DFT results

| compound | symmetry | system | functional | remark | result | observed |
|---|---|---|---|---|---|---|
| RhAs (rhodium monoarsenide) | - | (100) surface slab, thickness ≈ 11 Å | hybrid DFT (HSE06) | - | electronic DOS in a window of about ±0.2 eV centered on the Fermi energy 0.307 states/eV per atom | - |
| Mo2CSi | P-6m2 | - | DFT (r2SCAN) | - | lattice parameter a 2.978 Å; lattice constant c 6.500 Å; calculated density 7.717 g/cc; average nearest-neighbor distance 2.293 Å; shortest interatomic distance 2.214 Å | - |
| orthorhombic Cd₄HgS₃Se₂ | Imm2, no. 44 | - | DFT (PBEsol) | - | hole effective mass m_h* harmonically averaged over directions 0.136 m₀ | - |
| cubic GdAlF₆ | Fm3̄m, no. 225 | - | DFT (r2SCAN) | doubtful | hole effective mass m_h* harmonically averaged over directions 3.999 m₀ | - |
| tetragonal Ba₂Ca₂SbBiS (100) | I4mm, no. 107 | t_film = 5.2 Å | HSEsol | - | electron affinity (EA) 1.70 eV | - |
| orthorhombic Y₆Au₅Sn | Cmmm, no. 65 | - | DFT (r2SCAN) | - | electronic DOS in a window of about ±0.4 eV centered on the Fermi energy 0.612 states/eV per atom | - |
| monoclinic Cs₂In₂As₂O (010) | C2/m, no. 12 | t_film = 10.8 Å | hybrid DFT (HSE06) | - | electron affinity (EA) 2.63 eV | - |
| cubic PdPS (palladium phosphide sulfide) | P2₁3, no. 198 | - | hybrid DFT (HSE06) | - | theoretical VBM–CBM gap 0.00 eV | PdPS (Pbcn): band gap = 1.45 eV |